First-principles data

compound & space group & system & theory & remark & result & experiment \\
\hline
Ga$_{2}$Se$_{2}$Te & No. 109 & - & DFT-HSE06 & - & calculated smallest direct gap 2.669 eV & - \\
ScAgS$_{2}$ & No. 166 & - & DFT-PBEsol & - & formation energy -1.23 eV per atom & - \\
ilmenite-type ZnTiO$_{3}$ & No. 148 & +2.25% uniaxial strain along [0001], other dimensions held & DFT-r2SCAN & - & mean distance to the nearest neighbour 1.905 Å; shortest distance from Ti to its first shell of neighbours 1.873 Å; longest distance from Ti to its first shell of neighbours 2.103 Å & - \\
Cu$_{2}$GaBTe$_{4}$ & No. 82 & +0.5% uniaxial strain along [100] & B3PW91 & - & calculated band gap 1.96 eV & - \\
AuBiW$_{2}$O$_{8}$ & No. 2 & - & DFT-r2SCAN & doubtful & hole mass (harmonic mean over directions) 2.756 m_e & - \\
Gd$_{3}$GaO$_{6}$ & No. 8 & - & DFT-r2SCAN & doubtful & hole mass (harmonic mean over directions) 1.456 m_e & - \\
beta-Mg$_{2}$P$_{2}$O$_{7}$ & No. 12 & - & DFT-r2SCAN & - & formation energy -2.83 eV per atom & - \\
PtPdGeSi & No. 31 & - & OFR2 & - & density of states within about 0.2 eV of the Fermi level 0.254 states/eV per atom & - \\
Al2O3 & R3m & +1.2% biaxial strain in the (10-10) plane & DFT-HSE06 & - & lattice constant c 17.52 Å; density 3.708 g/cm³; mean distance to the nearest neighbour 1.861 Å; shortest distance from O to its first shell of neighbours 1.734 Å; longest distance from O to its first shell of neighbours 2.005 Å; strain normal to the (10-10) plane -0.984 % & unstrained Al2O3 (phase not stated): density = 3.97 g/cm³ (298 K, fibers) \\
Ca$_{3}$SiO & No. 74 & -3.6% uniaxial strain along [010] & BEEF-vdW & without LO-TO splitting & highest zone-center phonon frequency 432 cm⁻¹ & - \\
Sc3Co6AlIn2 & C2/m & - & DFT-PBEsol & - & volume 13.8 Å³ per atom & - \\
SrZnO$_{2}$ & No. 166 & +1% biaxial strain in the (10-10) plane & DFT-HSE06 & - & calculated band gap 3.82 eV & SrZnO2 (Pnma): band gap = 3.95 eV (nanostructure, optical absorption edge) \\
chalcopyrite LiInSe2 & I-42d & - & DFT-r2SCAN & without LO-TO splitting & highest zone-center phonon frequency 344 cm⁻¹ & - \\
HgGaI & No. 156 & - & DFT-HSE06 & - & calculated smallest direct gap 1.906 eV & - \\
LuCuO$_{2}$ & No. 166 & +2% biaxial strain in the (10-10) plane & MACE-MPA-0 (machine-learned potential) & without LO-TO splitting & highest zone-center phonon frequency 592 cm⁻¹ & - \\
Cu$_{5}$S$_{4}$Te & No. 160 & - & rVV10 & doubtful: it includes the strain energy of another functional's geometry & formation energy -0.22 eV per atom & - \\